Simulation summary

With HSE06, we obtain for ordered Sn0.25Si0.75O2 (space group No. 5) a calculated band gap of 5.29 eV.
Calculations on AuSn8Sb (gold tin antimonide) (space group No. 21) (+0.75% (010) biaxial strain) with PBEsol yield a lattice constant a of 6.467 Å, a lattice constant b of 11.88 Å, a lattice constant c of 6.935 Å, a density of 7.906 g/cm³ and a mean distance to the nearest neighbour of 2.903 Å.
With PBEsol, we obtain for RuAsP (space group No. 31) a lowest optical phonon at the zone centre (negative if imaginary) of 133.8 cm⁻¹.
Calculations on ZnSnGe2O4 (space group I4mm) with rev-vdW-DF2 yield a calculated smallest direct gap of 1.438 eV.
Calculations on BaNiF4 (barium nickel fluoride) (space group No. 36) with PBEsol yield a lattice constant a of 4.136 Å, a lattice constant b of 14.37 Å, a lattice constant c of 5.760 Å, a density of 5.279 g/cm³, a mean distance to the nearest neighbour of 2.081 Å and a shortest distance from Ba to its first shell of neighbours of 2.601 Å. When it is measured, a = 4.14 Å (on the paper's own axes).
Calculations on In4P2NSb (space group No. 8) with PET-MAD-S 1.6 (machine-learned potential) yield a bulk modulus of 68 GPa.
Calculations on ordered SbTe0.5Se0.5 (space group No. 156) with PBE+D3(BJ) yield a lattice constant a of 4.193 Å, a lattice constant c of 22.71 Å, a density of 6.485 g/cm³, a mean distance to the nearest neighbour of 2.936 Å, a shortest distance from Sb to its first shell of neighbours of 2.839 Å and a longest distance from Sb to its first shell of neighbours of 3.295 Å.
With PET-OMat-S (machine-learned potential), we obtain for La3Sc3Tl2C2 (space group P-4m2) (-3% biaxial strain in the (001) plane) an energy relative to the unstrained cell of 17.25 meV/atom and a mean in-plane stress, positive in tension of -4.039 GPa.
With RPBE, we obtain for ZnSiO3 (space group No. 12) a calculated smallest direct gap of 2.882 eV.
With LDA, we obtain for SrBaPb2S6 (strontium barium lead sulfide) (space group No. 121) (at 2 gigapascals) (remark: doubtful) a density of states within about 0.2 eV of the Fermi level of 0.087 states/eV per atom.
With PBEsol0, we obtain for LiFeS2O8 (space group C2/m) (at 6 GPa) a calculated band gap of 3.69 eV.
Calculations on Ga2AlAs3 (gallium aluminum arsenide) (space group No. 9) with GFN1-xTB (tight binding) yield a volume of 23.2 Å³/atom.
With r2SCAN, we obtain for Co2RhNiP2 (cobalt rhodium nickel phosphide) (space group No. 189) ([0001] axis strained uniaxially by -1%) a magnetic moment of 0.25 μB/atom.
Calculations on Ba2SbNbTe6 (space group P-3m1) with PET-MAD-S 1.6 (machine-learned potential) yield a volume of 36.3 Å³/atom.
Calculations on WSTe (space group P-3m1) (-0.75% biaxial strain in the (0001) plane) with PBE+D3(BJ) yield a calculated smallest direct gap of 1.490 eV.
Calculations on corundum-type V2O3 with PET-OMat-S (machine-learned potential) yield a volume of 10.7 Å³/atom. In the lab, V2O3 (R-3c) shows a volume of 9.88 Å³/atom (diffraction).